Computed values

We ran HSE06 on AgMg2AlSe4 (I-42m, #121) and found that its calculated minimum direct energy gap is 2.95 eV.
When KZn4Sb3O12 (R3, #146) is calculated with HSE06, the calculated minimum direct energy gap is 3.89 eV.
We ran HSEsol on ordered Hg0.25Cd0.75O (Pmn21, #31) and found that its calculated minimum direct energy gap is 0.47 eV, its mass density is 7.77 g cm⁻³ and its energy relative to competing phases is 90 meV/atom.
When scheelite-type BaWO4 (I41/a) is calculated with HSE06, the calculated minimum direct energy gap is 6.38 eV and the calculated band-gap energy (incl. SOC) is 6.27 eV.
When pyrite-type MgTe2 (Pa-3) is calculated with HSE06, the calculated minimum direct energy gap is 1.87 eV and the calculated band-gap energy (incl. SOC) is 1.76 eV.
We ran HSE06 on La2Si3O9 (P63/m) and found that its calculated minimum direct energy gap is 6.32 eV and its calculated band-gap energy (incl. SOC) is 6.11 eV.
When CaBiScSe4 (P2/m, #10) is calculated with HSE06, the calculated minimum direct energy gap is 1.65 eV and the calculated band-gap energy (incl. SOC) is 1.27 eV.
We ran HSE06 on ThNI (P4/nmm, #129) and found that its calculated minimum direct energy gap is 3.72 eV and its calculated band-gap energy (incl. SOC) is 3.43 eV.
When Sm3GaO6 (Cmc21, #36) is calculated with HSE06 (remark: 4f levels left out), the calculated minimum direct energy gap is 5.47 eV and the calculated band-gap energy (incl. SOC) is 5.31 eV.
When HoSbTe3 (R3m) is calculated with HSE06 (remark: 4f levels left out), the calculated minimum direct energy gap is 1.15 eV.
We ran HSE06 on Cu4TiS4 (I-42m, #121) and found that its calculated minimum direct energy gap is 2.79 eV, its mass density is 4.48 g cm⁻³ and its energy relative to competing phases is -63 meV/atom.
When CsBiSiS4 (P21/c, #14) is calculated with r2SCAN+rVV10, the calculated minimum direct energy gap is 2.73 eV.
In the lab, HgIn2Te4 (I-42m) shows a band gap of 0.9 eV (defect stannite, single crystal, 300 K, direct, E perpendicular to c, electroreflectance). We ran r2SCAN+rVV10 on defect stannite HgIn2Te4 and found that its calculated minimum direct energy gap is 0.83 eV.
We ran HSE06 on NaGdSe2 (R-3m, #166) and found that its calculated minimum direct energy gap is 2.71 eV.
We ran HSE06 on PtGeS (Pca21) and found that its calculated minimum direct energy gap is 2.01 eV.
When ZnIn2SnN4 (I-42m, #121) is calculated with HSE06, the calculated minimum direct energy gap is 0.80 eV.
When K2Se (Pnma) is calculated with HSE06, the calculated minimum direct energy gap is 2.96 eV and the calculated band-gap energy (incl. SOC) is 2.89 eV.
We ran HSE06 on CuGaTeS (I212121, #24) and found that its calculated minimum direct energy gap is 1.36 eV.
In the lab, Cd4GeSe6 (Cc) shows a band gap of 1.77 eV (single crystal, direct, photocurrent quantum yield spectra). When Cd4GeSe6 (Cc, #9) is calculated with r2SCAN+rVV10, the calculated minimum direct energy gap is 1.18 eV.
We ran HSE06 on CuCd2GaTe4 (I-42m, #121) and found that its calculated minimum direct energy gap is 1.33 eV and its calculated band-gap energy (incl. SOC) is 1.06 eV.
As measured, BaZnGeSe4 (Ama2) has a band gap of 2.46 eV (powder). We ran HSE06 on BaZnGeSe4 (Ama2, #40) and found that its calculated minimum direct energy gap is 2.60 eV and its calculated band-gap energy (incl. SOC) is 2.34 eV.
We ran HSE06 on YInSe3 (R3m, #160) and found that its calculated minimum direct energy gap is 1.51 eV.
When NaMnF4 (P21/c, #14) is calculated with HSE06, the calculated minimum direct energy gap is 3.91 eV.
We ran HSE06 on Sc2SeS2 (Immm, #71) and found that its calculated minimum direct energy gap is 2.59 eV, its calculated band-gap energy (incl. SOC) is 2.10 eV, its mass density is 3.39 g cm⁻³ and its energy relative to competing phases is 17 meV/atom.
In experiments on ZnSiAs2 (I-42d), the smallest direct gap is 2.13 eV (300 K, A transition, electroreflectance). When chalcopyrite ZnSiAs2 is calculated with HSE06, the calculated minimum direct energy gap is 1.75 eV.
When ordered Cd0.5Zn0.5SiAs2 (I-4, #82) is calculated with HSE06, the calculated minimum direct energy gap is 1.70 eV and the calculated band-gap energy (incl. SOC) is 1.62 eV.
We ran HSE06 on Ag2SeF6 (P42/mnm, #136) and found that its calculated minimum direct energy gap is 4.52 eV and its calculated band-gap energy (incl. SOC) is 4.08 eV.
Experimentally, Nb2O5 (orthorhombic, Pbam) has a band gap of 3.5 eV. Experimentally, Nb2O5 (phase not stated) has a band gap of 3.4 eV (approximate) and a density of 4.55 g/cm³. When R-Nb2O5 is calculated with HSE06, the calculated minimum direct energy gap is 4.54 eV, the calculated band-gap energy (incl. SOC) is 3.86 eV, the mass density is 4.53 g cm⁻³ and the energy relative to competing phases is -74 meV/atom.
In experiments on ThOTe (P4/nmm), the optical gap is 1.45 eV (at an unstated temperature, by optical absorption, on a single crystal). We ran HSE06 on ThOTe (P4/nmm, #129) and found that its calculated minimum direct energy gap is 1.42 eV.
We ran HSE06 on BaCr2O4 (Pmmn, #59) and found that its calculated minimum direct energy gap is 4.10 eV and its calculated band-gap energy (incl. SOC) is 3.75 eV.
We ran HSE06 on AgZnInSe3 (C2221) and found that its calculated minimum direct energy gap is 1.25 eV and its calculated band-gap energy (incl. SOC) is 1.17 eV.
Experiment gives ZnO (hexagonal, P63mc) a band gap of 3.3 eV. When rock-salt ZnO (Fm-3m) is calculated with HSE06, the calculated minimum direct energy gap is 3.96 eV.